compound  symmetry  system  observed  functional  remark  result
PtSeTe  P3m1  -  -  PBEsol  -  a 3.914 Å; unit-cell parameter c 4.933 Å
TaSiC2  P3m1  P_C (site 3 of 6), 1 in 18  -  PBEsol  -  a 3.197 Å; unit-cell parameter c 16.78 Å; average of the 4 shortest interatomic distances from the doping site 2.362 Å; lattice volume change on a per-atom basis 1.893 %
TlIn3N4  P3m1  Si substituting for N (site 2 of 4), 25% Si  -  PBEsol  -  a 3.575 Å; unit-cell parameter c 12.99 Å; average of the 4 shortest interatomic distances from the doping site 2.671 Å; lattice volume change on a per-atom basis 12.68 %
Ga6In6TeS2Se9  P31m  -  -  PBE+D3(BJ)  -  a 6.727 Å; unit-cell parameter c 16.61 Å
ZnGe2SiTe2  R3m  -  -  PBE+D3(BJ)  -  a 4.057 Å; unit-cell parameter c 32.98 Å; volumetric mass density 5.235 g/cm3; mean nearest-neighbor separation 2.498 Å; avg. interlayer spacing 10.99 Å
dolomite-type MgB2SnO6  -  -  a = 4.707, c = 14.93 Å (diffraction)  r²SCAN  -  a 4.717 Å; unit-cell parameter c 14.91 Å
ZrTaC2  P4/mmm  -  -  PBE  -  a 3.242 Å; unit-cell parameter c 4.579 Å
GeSi7  Pm  Sn_Ge, 1 in 4  -  PBEsol  -  a 6.385 Å; length of lattice vector b 3.862 Å; unit-cell parameter c 6.689 Å; average of the 4 shortest interatomic distances from the doping site 2.539 Å; lattice volume change on a per-atom basis 1.445 %
Na2ClBr  R-3m  -  -  PBE  -  a 4.142 Å; unit-cell parameter c 20.31 Å; volumetric mass density 2.664 g/cm3; mean nearest-neighbor separation 2.906 Å; shortest interatomic distance 2.881 Å
Hf2Sn2S7Te  Cm  -  -  r²SCAN  -  a 12.86 Å; length of lattice vector b 7.472 Å; unit-cell parameter c 7.399 Å
Ti2CN  R-3m  O_N, 14.3% O  -  PBE  -  a 3.032 Å; unit-cell parameter c 14.93 Å; average of the 6 shortest interatomic distances from the doping site 2.212 Å; lattice volume change on a per-atom basis 0.309 %
titanium palladium aluminum arsenide (TiPdAlAs)  Pmn21  -  -  PBE  -  a 3.588 Å; length of lattice vector b 5.824 Å; unit-cell parameter c 6.543 Å
yttrium scandium indium nitride (Y2ScInN4)  C2/m  -  -  PBEsol  -  a 21.87 Å; length of lattice vector b 3.344 Å; unit-cell parameter c 5.756 Å; volumetric mass density 6.243 g/cm3; mean nearest-neighbor separation 2.329 Å; lattice angle β of the conventional cell 95.81 °
InGaAlP3  Cm  -  -  r²SCAN  -  a 13.14 Å; length of lattice vector b 3.956 Å; unit-cell parameter c 5.614 Å; volumetric mass density 3.832 g/cm3; mean nearest-neighbor separation 2.390 Å; lattice angle β of the conventional cell 115.3 °
Al4P2AsSb  R3m  Se_Sb, 1 in 4  -  r²SCAN  -  a 4.000 Å; unit-cell parameter c 39.43 Å; average of the 4 shortest interatomic distances from the doping site 2.550 Å; lattice volume change on a per-atom basis -1.766 %
lanthanum yttrium aluminum oxide (LaYAl2O6)  R32  Hf_La, 1 in 4  -  PBE  -  a 5.333 Å; unit-cell parameter c 12.94 Å; average of the 3 shortest interatomic distances from the doping site 2.170 Å; lattice volume change on a per-atom basis -1.544 %
scandium aluminum nitride (Sc2AlN3)  P2/m  -  -  PBE  -  a 5.400 Å; length of lattice vector b 3.106 Å; unit-cell parameter c 7.606 Å; lattice angle β of the conventional cell 90.33 °
hafnium zirconium oxide (HfZr3O8)  Pmm2  -  -  r²SCAN  -  a 3.593 Å; length of lattice vector b 7.184 Å; unit-cell parameter c 5.212 Å
lead scandium selenide (Pb2Sc2Se5)  P-3m1  Cl_Se (next to 3 Sc), 1 in 20  -  rev-vdW-DF2  -  a 4.002 Å; unit-cell parameter c 17.04 Å; average of the 3 shortest interatomic distances from the doping site 2.671 Å; lattice volume change on a per-atom basis -0.700 %
RuCuAl4 intermetallic  I422  -  -  PBEsol  -  a 5.943 Å; unit-cell parameter c 5.120 Å
CsCl-type rubidium iodide  -  -  -  PBE  -  a 4.485 Å
TaNbC  P2/m  -  -  PBE  -  a 4.973 Å; length of lattice vector b 3.130 Å; unit-cell parameter c 10.85 Å
Pb2PF  R-3m  S_P, 25% S  -  r²SCAN  -  a 4.167 Å; unit-cell parameter c 18.26 Å; average of the 6 shortest interatomic distances from the doping site 2.932 Å; lattice volume change on a per-atom basis 0.448 %
YAuCu4 intermetallic  F-43m  Hf_Y, 1 in 4  -  PBE  -  a 7.101 Å; average of the 16 shortest interatomic distances from the doping site 2.929 Å; lattice volume change on a per-atom basis -1.893 %
zirconium nitride (Zr8N5)  P-4m2  Sn_Zr (site 1 of 4), 6.25% Sn  -  r²SCAN  -  a 4.572 Å; unit-cell parameter c 9.411 Å; average of the 4 shortest interatomic distances from the doping site 2.467 Å; lattice volume change on a per-atom basis 1.042 %
BaSeS  Cc  -  -  PBE  -  a 9.545 Å; length of lattice vector b 4.943 Å; unit-cell parameter c 9.312 Å; volumetric mass density 4.239 g/cm3; mean nearest-neighbor separation 2.607 Å; lattice angle β of the conventional cell 117.6 °
SiGe  P-1  Co_Si (next to 1 Ge and 3 Si), 1 in 16  -  PBEsol  -  a 3.937 Å; length of lattice vector b 6.753 Å; unit-cell parameter c 6.755 Å; average of the 4 shortest interatomic distances from the doping site 2.214 Å; lattice volume change on a per-atom basis -1.385 %
H2PbFe2As2O10  C2/m  Pt substituting for Fe, 16.7% Pt  -  PBE  not the ground state  a 9.284 Å; length of lattice vector b 6.312 Å; unit-cell parameter c 7.746 Å; average of the 6 shortest interatomic distances from the doping site 2.034 Å; lattice volume change on a per-atom basis 0.797 %
WMoS2Se2  Pm  -  -  r2SCAN+D3(BJ)  -  a 5.598 Å; length of lattice vector b 3.234 Å; unit-cell parameter c 12.75 Å; lattice angle β of the conventional cell 90.03 °
GaAl3N4  P-43m  Si substituting for Al, 1 in 12  -  PBEsol  -  a 4.396 Å; average of the 4 shortest interatomic distances from the doping site 1.782 Å; lattice volume change on a per-atom basis -0.710 %
Ge7C  Cm  Al_Ge (site 6 of 7), 3.57% Al  -  PBEsol  -  a 12.72 Å; length of lattice vector b 3.771 Å; unit-cell parameter c 6.720 Å; average of the 4 shortest interatomic distances from the doping site 2.490 Å; lattice volume change on a per-atom basis 0.035 %
aluminum nitride  -  -  a = 3.111, c = 4.974 Å (hexagonal, ceramic, after sintering at 4.95 GPa and 1700 C, X-ray diffraction)  PBEsol  -  a 3.115 Å; unit-cell parameter c 4.989 Å